Simulation summary

Task: estimate the DFT-r2SCAN result for BiMg4RbAs2 in P4/mmm, No. 123.
Answer: atomic volume 28.6 Å^3/atom

Task: estimate the r2SCAN+rVV10 result for Cd4CsSb3 in P4/mmm, No. 123.
Answer: atomic volume 31.7 Å^3/atom

Task: estimate the DFT-HSE06 result for Ta3PoI7 in P3m1.
Answer: computed direct gap E_g^dir 1.07 eV

Q: What does DFT-r2SCAN give for Li3AuO2 in Ibam?
A: The heat of formation is -1.47 eV atom⁻¹.

Task: estimate the RPBE result for Y2Te3 in R-3m, No. 166 (compare: structure).
Answer: DFT-RPBE band gap energy E_g 1.37 eV

Task: estimate the DFT-r2SCAN result for SrCaLa in P-3m1.
Answer: atomic volume 45.5 Å^3/atom

Task: estimate the r2SCAN+rVV10 result for AuF3 in P6122, No. 178.
Answer: G-modulus 12 GPa and Young modulus 32 GPa

Experimentally, SnLi2Se3 (Cc) has a volume of 25.08 Å³/atom (173 K, diffraction).
Task: estimate the optB86b-vdW result for SnLi2Se3 in Cc, No. 9.
Answer: atomic volume 25.6 Å^3/atom

Measurements on AgAsS2 (R-3) find a volume of 21.44 Å³/atom (diffraction).
Q: What does DFT-PBE give for AgAsS2 in Cm, No. 8?
A: The atomic volume is 21.1 Å^3/atom.

Q: What does GW (G0W0@r2SCAN) give for Bi2Hf2S7 in P-3m1 (start: r²SCAN)?
A: The computed VBM–CBM gap is 1.61 eV.

Task: estimate the DFT-r2SCAN result for Pt2GdB in P6222, No. 180.
Answer: density ρ 14.01 g cm⁻³, energy above the convex hull of competing phases -65 meV per atom, E_coh 6.44 eV atom⁻¹ and DOS(E_F) 0.14 per eV per atom

Q: What does DFT-PBE give for KMgFeH7 in R3?
A: The computed direct gap E_g^dir is 1.83 eV.

Q: What does DFT-HSE06 give for YAgTe2 in P-421m, No. 113?
A: The computed VBM–CBM gap is 1.49 eV.

Experimentally, CaSiO2(OH)2 (Fdd2) has a volume of 10.29 Å³/atom (diffraction).
Q: What does r2SCAN+rVV10 give for CaSiO2(OH)2 in I4cm?
A: The atomic volume is 10.3 Å^3/atom.

Task: estimate the DFT-r2SCAN result for CoFeYGe2 in I-4m2, No. 119.
Answer: maximum local moment m_max 2.83 μB, J_s 0.61 T, unsigned degree of spin polarisation at E_F 27 % and E(lowest non-FM order) − E(FM) 14 meV per magnetic atom

Task: estimate the DFT-r2SCAN result for Cs3PaO4 in I-4m2.
Answer: total magnetic moment per atom 0.00 μ_B/atom

Q: What does r2SCAN+rVV10 give for ZrAgCsSe3 in Cmcm, No. 63?
A: The total magnetic moment per atom is 0.00 μ_B/atom.

Q: What does DFT-r2SCAN give for Fe2OCl4 in P-1?
A: The maximum local moment m_max is 3.43 μB, the J_s is 0.00 T and the E(lowest non-FM order) − E(FM) is -259 meV per magnetic atom.

Task: estimate the r2SCAN+rVV10 result for FeLi3N2 in Ibam, No. 72.
Answer: G-modulus 77 GPa and Young modulus 183 GPa

Measurements on FeCsO2 (Pbca) find an ordered moment of 3.9 μB (for Fe, neutron powder diffraction).
Task: estimate the r2SCAN+U result for FeCsO2 in Ima2, No. 46.
Answer: maximum local moment m_max 3.67 μB, J_s 0.00 T and E(lowest non-FM order) − E(FM) -348.4 meV per magnetic atom

Task: estimate the DFT-HSE06 result for AgSbP2S6 in P-31c.
Answer: computed direct gap E_g^dir 2.51 eV

Q: What does DFT-r2SCAN give for KAlICl3 in Pna21?
A: The atomic volume is 36.3 Å^3/atom.

Q: What does DFT-r2SCAN give for Pt5FeP in P4/mmm, No. 123?
A: The total magnetic moment per atom is 0.00 μ_B/atom.

Task: estimate the DFT-PBE result for ZnRh2Gd in Fm-3m, No. 225.
Answer: atomic volume 17.1 Å^3/atom

Q: What does DFT-r2SCAN give for PtTbAs in P63mc, No. 186?
A: The density ρ is 11.71 g cm⁻³, the energy above the convex hull of competing phases is 14 meV per atom and the DOS(E_F) is 0.21 per eV per atom.

Q: What does DFT-r2SCAN give for Cu2Fe4Y in P42/mnm, No. 136?
A: The heat of formation is 0.07 eV atom⁻¹.

Task: estimate the DFT-r2SCAN result for CoTaP in Pnma, No. 62.
Answer: density ρ 11.97 g cm⁻³, energy above the convex hull of competing phases -64 meV per atom, E_coh 6.16 eV atom⁻¹ and DOS(E_F) 0.43 per eV per atom

Task: estimate the DFT-r2SCAN result for Al2Lu4O in I4/mmm, No. 139.
Answer: density ρ 8.28 g cm⁻³, energy above the convex hull of competing phases 119 meV per atom, E_coh 4.98 eV atom⁻¹ and DOS(E_F) 0.25 per eV per atom

Task: estimate the DFT-PBE result for MnTaGe in P-62m, No. 189.
Answer: maximum local moment m_max 2.01 μB and unsigned degree of spin polarisation at E_F 19 %

Q: What does r2SCAN+rVV10 give for Ho5O5BrCl4 in P4/ncc (remark: 4f moments left out)?
A: The total magnetic moment per atom is 0.00 μ_B/atom.

Task: estimate the DFT-r2SCAN result for Cr3TlO8 in C2/m, No. 12.
Answer: density ρ 4.34 g cm⁻³, energy above the convex hull of competing phases 12 meV per atom and E_coh 4.80 eV atom⁻¹

Task: estimate the DFT-r2SCAN result for Na2FeCuAs2 in P-4m2.
Answer: density ρ 4.64 g cm⁻³ and E_coh 3.16 eV atom⁻¹